We ran r²SCAN on Rb2IrF6 (P-3m1) and found that its maximum site-projected spin moment is 0.533 μB. When cubic SrTiO₃ (Pm3̄m) is calculated with GGA-PBEsol, the atomic volume is 11.8 Å3/atom. In experiments on it, the volume is 11.85 Å³/atom (diffraction). When a (112̄0)-oriented surface of Pb1 Si2 (P3m1) (4.2 Å film) is calculated with rev-vdW-DF2 (remark: doubtful: it includes the strain energy of another functional's geometry), the surface energy per unit area is 0.70 J/m2. When Cu1 Pt1 Zr2 (P4/mmm) is calculated with PET-OMAD-S (machine-learned potential) (remark: doubtful: it relaxed to a cell whose proportions differ from the given one's by over 8%), the atomic volume is 17.4 Å3/atom.